Calculated properties

When CdLa3Y2 [P4/mmm] is calculated with SevenNet-0 (machine-learned potential), the softest optical mode frequency at q = 0 (negative if unstable) is 22.03 1/cm.
We ran r2SCAN+D3(BJ) on LuNbO4 [P4/nbm, tetragonal] and found that its maximum zone-centre vibrational frequency of the computational cell is 790.6 1/cm.
We ran rev-vdW-DF2 on Co4ZrTaSi4 [Cmmm] and found that its calculated band gap is 0.00 eV.
Experiment gives Cl2Pb (Pnma) a cohesive energy of 2.7 eV per atom. We ran AFQMC on Cl2Pb [P21/m, monoclinic] and found that its cohesion energy is 3.376 eV per atom.
When Cu2GaIn3 [P-4m2] is calculated with HSE, the average volume per atom is 20.1 Å3/atom.
When AgBCo [P4/nmm, tetragonal] is calculated with r²SCAN, the formation enthalpy is 0.14 eV per atom.
We ran rVV10 on Ge3S5Se [R3, rhombohedral] and found that its average volume per atom is 21.0 Å3/atom.
When As3In4N [Amm2, orthorhombic] is calculated with HSE, the density of electronic states g(E) within roughly 0.2 eV on either side of the Fermi level is 0.081 states/eV per atom.
When BW2 (I4/mcm) is measured, the volume is 12.26 Å³/atom (diffraction). When BW2 [I4/mcm, tetragonal] is calculated with HSE, the average volume per atom is 12.2 Å3/atom.
We ran GGA-PBEsol on LaAuGe2 [R-3m] and found that its formation enthalpy is -0.62 eV per atom.
When CMoN2Nb2 [I4/mmm, tetragonal] is calculated with GAM, the calculated band gap is 0.00 eV.
When PS2SeZn [C2/m, monoclinic] is calculated with PET-OMAD-S+D3(BJ) (machine-learned potential), the formation enthalpy is -0.44 eV per atom.
When Al5P3Sb2 [R3m] (-4.5% biaxial strain in the (10-10) plane) is calculated with HLE17, the calculated minimum direct band gap is 0.467 eV.
We ran PET-MAD-S 1.6+D3(BJ) (machine-learned potential) on Be2SSe3Zn2 [Cm, monoclinic] and found that its incompressibility is 75 GPa.
When Ba6SSe3Te2 [C2/m, monoclinic] is calculated with GGA-PBEsol, the aggregate shear-wave velocity VS is 2.042 km/s and the θD from elastic constants is 203.3 K.
We ran DFT-LDA on AlNbTiW [P4mm, tetragonal] (P = 2.5 GPa) and found that its average volume per atom is 15.5 Å3/atom.
We ran HSE on N2Sc3 [C2/m, monoclinic] and found that its calculated band gap is 0.00 eV.
When ordered Al0.5Ga0.5O [Imm2, orthorhombic] is calculated with r²SCAN, the average volume per atom is 13.1 Å3/atom.
When WMo2Cr [F-43m] (-0.75% biaxial strain in the (001) plane) is calculated with sX-LDA, the calculated band gap is 0.00 eV.
We ran AM05+U+SOC on Br2CuH4O2 [C2/m, monoclinic] (remark: not the ground state) and found that its magnetic moment per atom is 0.11 μB/atom.
We ran GGA-PBEsol on HfN2Zn [I-42d, tetragonal] and found that its static dielectric constant is 11.8.
When AcKSe2 [R-3m] is calculated with GGA-PBEsol (remark: without LO-TO splitting), the ω_max(Γ) is 146 1/cm.
We ran HSE on CoV5 [Cmmm, orthorhombic] (remark: without LO-TO splitting) and found that its ω_max(Γ) is 328 1/cm.
We ran PBEsol+DMFT on Bi3FeO [Pm-3m, cubic] (remark: not the ground state) and found that its calculated band gap is 0.00 eV.
We ran r²SCAN on OP2Zr2 [C2/m, monoclinic] and found that its ρ_calc is 4.571 g cm⁻³, its average nearest-neighbor distance ⟨dNN⟩ is 2.281 angstrom, its a is 11.56 angstrom, its lattice parameter b is 5.236 angstrom, its lattice parameter c is 7.110 angstrom and its interaxial angle β in the conventional cell is 118.4 °.
When AlCaGaS4 [Cmcm, orthorhombic] is calculated with mTASK (remark: doubtful), the hole effective mass (harmonic mean over directions) is 1.491 m_e.
When HfSi2GeSe8 [Cmm2] is calculated with DFT-LDA, the average volume per atom is 22.1 Å3/atom.
When C3GeSi4 [P-43m, cubic] (P = 4 GPa) is calculated with r²SCAN, the average volume per atom is 12.4 Å3/atom.
We ran PET-OMAD-S (machine-learned potential) on Cu2MgS2SeSiTe [P1, triclinic] and found that its aggregate shear-wave velocity VS is 2.312 km/s and its θD from elastic constants is 280.1 K.
When MgSe3TeZn3 [Pm, monoclinic] is calculated with rSCAN (remark: doubtful: it includes the strain energy of another functional's geometry), the formation enthalpy is -0.89 eV per atom.
We ran SCAN on CoSe2V6 [P-62m, hexagonal] (remark: doubtful: it includes the strain energy of another functional's geometry) and found that its formation enthalpy is -0.23 eV per atom.
When NRuW2 [P-6m2, hexagonal] is calculated with DFT-LDA, the average volume per atom is 12.2 Å3/atom.